Calculated properties

According to r²SCAN+rVV10, Cs1 Lu1 Se2 [R-3m] (T = 600 K) has a κL along a of 1.5 W/mK, a b-axis lattice thermal conductivity of 1.5 W/mK and a phonon thermal conductivity parallel to c of 1.1 W/mK.

According to r²SCAN+rVV10, K4Na2SbAs [P-6m2] (at 300 K) has a κ_lat of 1.0 W/mK, a lattice thermal conductivity κl in the absence of isotopic disorder of 1.0 W/mK, a lattice thermal conductivity at a grain size of 100 nm of 0.83 W/mK, a phonon thermal diffusivity Dph of 0.85 mm²/s, a CV of 1.18 MJ/(m³ K) and a mode-heat-capacity-weighted average anharmonic linewidth as a percentage of frequency of 4.2.

At the r²SCAN+rVV10 level, magnesium gallium selenide [R-3m] (T = 300 K) shows a κ_lat of 8.7 W/mK, a lattice thermal conductivity κl in the absence of isotopic disorder of 9.0 W/mK, a lattice thermal conductivity at a grain size of 100 nm of 5.3 W/mK, a phonon thermal diffusivity Dph of 5.4 mm²/s, a CV of 1.62 MJ/(m³ K) and a mode-heat-capacity-weighted average anharmonic linewidth as a percentage of frequency of 1.2.

According to r²SCAN+rVV10, silver aluminum telluride [I-42d] (T = 300 K) has a κL along a of 1.6 W/mK, a b-axis lattice thermal conductivity of 1.6 W/mK and a phonon thermal conductivity parallel to c of 1.4 W/mK.

At the r2SCAN level, C1 Cu1 F1 K1 O3 [Pmc2_1] (T = 300 K) shows a κ_lat of 1.7 W/mK, a lattice thermal conductivity κl in the absence of isotopic disorder of 1.7 W/mK, a lattice thermal conductivity at a grain size of 100 nm of 1.5 W/mK, a phonon thermal diffusivity Dph of 0.76 mm²/s, a CV of 2.30 MJ/(m³ K) and a mode-heat-capacity-weighted average anharmonic linewidth as a percentage of frequency of 5.1.

According to r²SCAN+U, Ca1 Co1 La1 Nb1 O6 [Pc] (T = 600 K) has a κ_lat of 1.8 W/mK, a lattice thermal conductivity κl in the absence of isotopic disorder of 1.8 W/mK, a lattice thermal conductivity at a grain size of 100 nm of 1.6 W/mK, a phonon thermal diffusivity Dph of 0.58 mm²/s, a CV of 3.14 MJ/(m³ K) and a mode-heat-capacity-weighted average anharmonic linewidth as a percentage of frequency of 7.0.

At the r2SCAN level, Al1 Cu1 Mg2 Se4 [I-42m] (T = 600 K) shows a κ_lat of 2.4 W/mK, a lattice thermal conductivity κl in the absence of isotopic disorder of 2.5 W/mK, a lattice thermal conductivity at a grain size of 100 nm of 1.6 W/mK, a phonon thermal diffusivity Dph of 1.4 mm²/s, a CV of 1.70 MJ/(m³ K) and a mode-heat-capacity-weighted average anharmonic linewidth as a percentage of frequency of 4.8.

According to r²SCAN+rVV10, Co1 Cs1 S3 Tm1 [Cmcm] (T = 300 K) has a κ_lat of 2.7 W/mK, a lattice thermal conductivity κl in the absence of isotopic disorder of 2.7 W/mK, a lattice thermal conductivity at a grain size of 100 nm of 2.0 W/mK, a phonon thermal diffusivity Dph of 1.8 mm²/s, a CV of 1.50 MJ/(m³ K) and a mode-heat-capacity-weighted average anharmonic linewidth as a percentage of frequency of 1.3.

At the r2SCAN level, Nb3 S6 Y1 [P6_3/mcm] (T = 600 K) shows a κL along a of 6.9 W/mK, a b-axis lattice thermal conductivity of 6.9 W/mK and a phonon thermal conductivity parallel to c of 3.0 W/mK.

According to r²SCAN+U, Mo1 O6 Sc1 Zr1 [P4_2nm] (T = 600 K) has a κL along a of 3.2 W/mK, a b-axis lattice thermal conductivity of 3.2 W/mK and a phonon thermal conductivity parallel to c of 3.2 W/mK.

According to r²SCAN+rVV10, In2 Se3 Te1 Zn1 [P1] (T = 600 K) has a κL along a of 2.1 W/mK, a b-axis lattice thermal conductivity of 2.2 W/mK and a phonon thermal conductivity parallel to c of 2.4 W/mK.

According to r²SCAN+rVV10, Ag1 Fe2 Ga1 Te4 [I-42m] (T = 300 K) has a κ_lat of 3.8 W/mK, a lattice thermal conductivity κl in the absence of isotopic disorder of 3.8 W/mK, a lattice thermal conductivity at a grain size of 100 nm of 2.1 W/mK, a phonon thermal diffusivity Dph of 2.7 mm²/s, a CV of 1.39 MJ/(m³ K) and a mode-heat-capacity-weighted average anharmonic linewidth as a percentage of frequency of 1.2.

At the r²SCAN+rVV10 level, Hg1 Mg1 P4 Sn2 [I-4] (T = 600 K) shows a κ_lat of 1.8 W/mK, a lattice thermal conductivity κl in the absence of isotopic disorder of 1.8 W/mK, a lattice thermal conductivity at a grain size of 100 nm of 1.1 W/mK, a phonon thermal diffusivity Dph of 1.1 mm²/s, a CV of 1.61 MJ/(m³ K) and a mode-heat-capacity-weighted average anharmonic linewidth as a percentage of frequency of 2.3.

According to r2SCAN, B1 K1 N2 Na2 [I4/mmm] (T = 300 K) has a κ_lat of 3.0 W/mK, a lattice thermal conductivity κl in the absence of isotopic disorder of 3.0 W/mK, a lattice thermal conductivity at a grain size of 100 nm of 2.7 W/mK, a phonon thermal diffusivity Dph of 1.4 mm²/s, a CV of 2.15 MJ/(m³ K) and a mode-heat-capacity-weighted average anharmonic linewidth as a percentage of frequency of 3.7.

At the r2SCAN level, lithium metasilicate [Cmc2_1] (T = 300 K) shows a κL along a of 11 W/mK, a b-axis lattice thermal conductivity of 13 W/mK and a phonon thermal conductivity parallel to c of 16 W/mK.

According to r2SCAN, Ca2 Mo1 O5 [C2] (T = 600 K) has a κ_lat of 2.6 W/mK, a lattice thermal conductivity κl in the absence of isotopic disorder of 2.6 W/mK, a lattice thermal conductivity at a grain size of 100 nm of 2.2 W/mK, a phonon thermal diffusivity Dph of 1.0 mm²/s, a CV of 2.55 MJ/(m³ K) and a mode-heat-capacity-weighted average anharmonic linewidth as a percentage of frequency of 5.6.

At the r²SCAN+U level, pyrophanite (manganese titanate) [R-3] (T = 600 K) shows a κL along a of 4.5 W/mK, a b-axis lattice thermal conductivity of 4.5 W/mK and a phonon thermal conductivity parallel to c of 3.7 W/mK.

At the r2SCAN level, ordoñezite (zinc antimonate) (T = 600 K) shows a κL along a of 8.6 W/mK, a b-axis lattice thermal conductivity of 8.6 W/mK and a phonon thermal conductivity parallel to c of 9.1 W/mK.

According to r²SCAN+rVV10, Ag1 Ga1 S1 Te1 [Cc] (T = 300 K) has a κL along a of 0.88 W/mK, a b-axis lattice thermal conductivity of 0.80 W/mK and a phonon thermal conductivity parallel to c of 1.1 W/mK.

At the r2SCAN level, ordered Hf0.5Ti0.5O2 [P1] (T = 600 K) shows a κ_lat of 2.3 W/mK, a lattice thermal conductivity κl in the absence of isotopic disorder of 2.3 W/mK, a lattice thermal conductivity at a grain size of 100 nm of 2.0 W/mK, a phonon thermal diffusivity Dph of 0.68 mm²/s, a CV of 3.41 MJ/(m³ K) and a mode-heat-capacity-weighted average anharmonic linewidth as a percentage of frequency of 5.3.

According to r2SCAN, Ca2 Ge3 O8 [C2/m] (T = 600 K) has a κ_lat of 3.9 W/mK, a lattice thermal conductivity κl in the absence of isotopic disorder of 3.9 W/mK, a lattice thermal conductivity at a grain size of 100 nm of 3.1 W/mK, a phonon thermal diffusivity Dph of 1.2 mm²/s, a CV of 3.26 MJ/(m³ K) and a mode-heat-capacity-weighted average anharmonic linewidth as a percentage of frequency of 5.5.

At the r2SCAN level, As1 O1 Y1 Zn1 [R-3m] (T = 600 K) shows a κ_lat of 2.6 W/mK, a lattice thermal conductivity κl in the absence of isotopic disorder of 2.7 W/mK, a lattice thermal conductivity at a grain size of 100 nm of 2.0 W/mK, a phonon thermal diffusivity Dph of 1.1 mm²/s, a CV of 2.32 MJ/(m³ K) and a mode-heat-capacity-weighted average anharmonic linewidth as a percentage of frequency of 6.1.

At the r2SCAN level, ordered Hf0.5Zr0.5O2 [I4_1md] (T = 600 K) shows a κL along a of 6.3 W/mK, a b-axis lattice thermal conductivity of 6.3 W/mK and a phonon thermal conductivity parallel to c of 8.8 W/mK.

According to r2SCAN, GeO2 [Pna21] (at 300 K) has a κ_lat of 6.9 W/mK, a lattice thermal conductivity κl in the absence of isotopic disorder of 7.0 W/mK, a lattice thermal conductivity at a grain size of 100 nm of 4.9 W/mK, a phonon thermal diffusivity Dph of 3.7 mm²/s, a CV of 1.88 MJ/(m³ K) and a mode-heat-capacity-weighted average anharmonic linewidth as a percentage of frequency of 1.9. Measurements on GeO2 (P42/mnm) find a thermal conductivity of 52.9 W/(m K) (film, 1100 nm, along c, 300 K, time-domain thermoreflectance).